DFT results

At the hybrid DFT (HSE06) level, HfTiPdCu (space group P4mm) shows a DOS within ~0.2 eV of EF of 0.398 states/eV per atom.
According to MS-PBEl, AuSb (100) (space group Pnma) (12.3 Å thick) has a DOS within ~0.4 eV of EF of 0.445 states/eV per atom.
At the r²SCAN+D3(BJ)-ATM level, the (100) surface of Cd4HgTe5 (space group I-4m2) (9.2 Å film) shows a calculated band gap of 1.51 eV. Measurements on bulk Cd4HgTe5 (alloy, F-43m) find a band gap of 1.05 eV (300 K, optical transmission).
According to HSE12s, a (110) film of Sn3AsTe2 (about 12 Å thick (on the ordered crystal's own axes)) has a calculated band gap of 0.00 eV.
According to HSE12s, a sheet of NbMo4SSe9 (space group Cm) (2 layers) (remark: doubtful) has a workfunction of 5.82 eV.
According to optB88-vdW, TiPdZn2 (110) (space group F-43m) (4.3 Å thick) has a calculated band gap of 0.00 eV.
According to DFT-PBEsol, beryllium on the gallium site (BeGa) in hexagonal YGaO3 (space group P6_3cm) (substituted fraction x = 1/6) has a calculated widest DOS gap near the Fermi level EF of 3.130 eV and a calculated HOMO-LUMO energy gap ΔEHL of 0.000 eV.
At the hybrid DFT (HSE06) level, a slab cut parallel to the (10-10) plane of MgLaPd2Ge2 (≈8-Å-thick layer, indices in the ordered crystal's lattice basis) shows a DOS within ~0.2 eV of EF of 0.389 states/eV per atom.
At the hybrid DFT (HSE06) level, In3Al2P2As3 (100) (space group Imm2) (8.2 Å thick) shows a mean nearest-neighbor separation of 2.483 angstrom, a film thickness measured between the outermost atomic centers of 7.050 angstrom and a separation of the closest pair of atoms of 2.332 angstrom.
At the r²SCAN-L level, Ta4Mo3WN4 (space group I4mm) shows a DOS within ~0.4 eV of EF of 0.242 states/eV per atom.
According to HISS, Zn3V2O8 (space group R-3m) has a hole conductivity effective mass (directional harmonic mean) of 1.254 m_0, a GH of 55.14 GPa, an aggregate Young's modulus Y (VRH) of 146.4 GPa, an elastic stiffness coefficient c11 of 204.2 GPa, an elastic stiffness coefficient c12 of 101.6 GPa and an elastic stiffness coefficient c13 of 101.9 GPa.
At the hybrid DFT (HSE06) level, a neutral B interstitial in Ta5WAl2C4 (space group P-3m1) (48-atom cell, from the pure elements) (remark: doubtful: it includes the strain energy of another functional's geometry) shows a defect formation energy of 2.19 eV.
According to r²SCAN+rVV10, a neutral Te vacancy (site 5 of 6) in BiSb2GaTe6 (space group Cm) (30-atom cell) (remark: doubtful: the average over energy may be far from the value at the Fermi level itself, and can even change the other way) has a DOS within ~0.4 eV of EF of 0.242 states/eV per atom.
At the PET-OMAD-S (machine-learned potential) level, TiHf2S6 (space group P-31m) (remark: doubtful: it includes the strain energy of another functional's geometry) shows a formation energy of -1.51 eV per atom.
At the vdW-DF-C09 level, PtSi2 (space group Pnnm) shows a DOS within ~0.4 eV of EF of 0.331 states/eV per atom.
At the MS2 level, RbLiCdTe2 (space group I-4m2) shows a me* of 0.19 m_0.
At the HSEsol level, NbRuP (001) (space group Pnma) (10.7 Å thick) shows a DOS within ~0.2 eV of EF of 0.356 states/eV per atom.
At the hybrid DFT (HSE06) level, a neutral missing sulfur atom (VS) (site 1 of 6) in CdHg3Zn2S6 (space group P3m1) (pure-element reservoirs, 36-atom supercell) shows a defect formation energy of 1.89 eV.
At the vdW-DF level, a neutral missing hafnium atom (VHf) in Sr2HfAlO6 (space group Fm-3m) (calculated in a cell of 40 atoms) shows a DOS within ~0.4 eV of EF of 0.826 states/eV per atom.
At the r²SCAN+rVV10 level, vanadium on the tin site in SrSnO3 (space group Imma) (substituted fraction x = 1/6) (remark: doubtful: it includes the strain energy of another functional's geometry) shows a substitutional energy of -2.16 eV.
At the DFT (r2SCAN) level, Co2GaGe (110) (space group Fm-3m) (4.0 Å thick) (remark: doubtful: it includes the strain energy of another functional's geometry) shows a γ_surf of 1.20 J/m^2.
According to DFT (r2SCAN), gallium on the nickel site (GaNi) in HfNi2Si2 (space group I4/mmm) (substituted fraction x = 1/10) has a cell parameter a of 3.715 angstrom, a unit-cell edge length c of 9.796 angstrom, an avg. dopant–NN distance (4 neighbors) of 2.399 angstrom and a ΔV_atom/V_atom of 1.346 %.
At the r²SCAN+D3(BJ)-ATM level, Y3AuAl3Ge2 (space group P31m) shows a DOS within ~0.4 eV of EF of 0.409 states/eV per atom.
At the hybrid DFT (HSE06) level, neutral interstitial gold (Au_i) in CaPd3Au (space group Imma) (calculated in a cell of 30 atoms) shows a DOS within ~0.4 eV of EF of 0.321 states/eV per atom.